DFT-PBE gives HfTiVN3 (space group P3m1, no. 156) (remark: doubtful) a volume of 10.1 Å³ per atom.
PBE+D3 predicts that antifluorite Li2Se (111) (6.9 Å thick film) has a surface energy of 0.51 J/m².
DFT-PBEsol gives a neutral silver antisite on the rubidium site (site 2 of 2) in Rb4AgFeF8 (space group C2/m, no. 12) (supercell of 28 atoms) (remark: not the ground state; doubtful: the moment doesn't fit the electron count, so bands are partly filled on this k-mesh) a net spin moment of the cell of 9.617 μB and a largest spin moment on one atom of 3.767 μB.
DFT (LDA) gives AlB3P4 (space group P-43m, no. 215) a formation energy of -0.23 eV per atom.
rSCAN predicts that neutral lithium in an interstitial position in Zn6S2SeTe3 (space group P3m1, no. 156) (supercell of 36 atoms) has a theoretical widest gap near the Fermi level of 0.722 eV and a theoretical gap between filled and empty levels of 0.000 eV.
DFT-PBEsol gives MoReS2Te2 (110) (space group Imm2, no. 44) (15.0 Å thick film) a work function of 4.75 eV.
DFT-PBEsol gives TiVSi4 (010) (space group Amm2, no. 38) (5.2 Å thick film) a mean distance to the nearest neighbour of 2.465 Å, a distance between the film's outermost nuclei of 3.804 Å and a shortest distance between two atoms of 2.391 Å.
DFT-PBE gives a thin (0001)-oriented layer of Ru (~9 Å thick) a theoretical band gap of 0.00 eV.
rev-vdW-DF2 gives L10 PdAu (space group P4/mmm, no. 123) (remark: doubtful) a density of states within about 0.4 eV of the Fermi level of 0.711 states/eV per atom.
PBE+D3(BJ) predicts that a two-dimensional structure of TiSnSe4 (space group C2/m, no. 12) (1 ML) has a formation energy of -0.57 eV per atom.
DFT (r2SCAN) predicts that Hf3C2N (001) (space group I4/mmm, no. 139) (6.9 Å thick film) has a work function of 3.22 eV.
PET-OMat-S (machine-learned potential) predicts that a neutral Si vacancy (site 2 of 4) in GeSi2N4 (space group Pm) (42-atom cell, from the pure elements) has a formation energy of 11.05 eV.
DFT-PBEsol predicts that SnSi3Ge2C2 (space group Cm) has a volume of 16.4 Å³ per atom.
PW91 predicts that LaNiZn (space group P-62m) (remark: doubtful: it includes the strain energy of another functional's geometry) has a formation energy of -0.39 eV per atom.
DFT (LDA) predicts that the (001) surface of TiSe (space group Pnma) (12.3 Å film) has a density of states within about 0.2 eV of the Fermi level of 1.108 states/eV per atom.
DFT-PBE gives the (110) surface of β-Y2Si2O7 (space group C2/m) (10.8 Å film) a surface energy of 0.91 J/m².
DFT-PBEsol gives a two-dimensional structure of Ba4Zr3SnP4Cl4 (remark: doubtful: the cell and its end members may not have kept one structure) an energy of mixing from BaSnPCl and BaZrPCl as such sheets of 33.29 meV/atom.
HSE06@PBE predicts that ZnTe (110) (4.4 Å thick film) has an ionization potential of 5.94 eV. Experiment gives the (110) surface of ZnTe (F-43m) an ionisation energy of 5.75 eV ((110) face).
DFT (r2SCAN) gives Sc3AlN4 (space group Pmmm) a volume of 10.8 Å³ per atom.
DFT (r2SCAN) gives the (001) surface of Mg4Sb2O (space group I4/mmm) (21.6 Å film) an electron affinity of 4.22 eV.
DFT (LDA) gives NiZnSe2 (space group R-3m, no. 166) (remark: doubtful: it includes the strain energy of another functional's geometry) a formation energy of -0.23 eV per atom.
DFT (LDA) gives Ni3Sn (100) (space group Pmmn, no. 59) (4.2 Å thick film) a work function of 4.83 eV.
PET-OMat-S (machine-learned potential) gives a neutral Sn vacancy in Sr2SnS4 (space group Ama2) (28-atom cell, from the pure elements) a formation energy of 3.31 eV.
HSE06@PBE gives the (010) surface of CdHg2Zn3Se6 (space group Cm) (12.7 Å film) an electron affinity of 4.52 eV.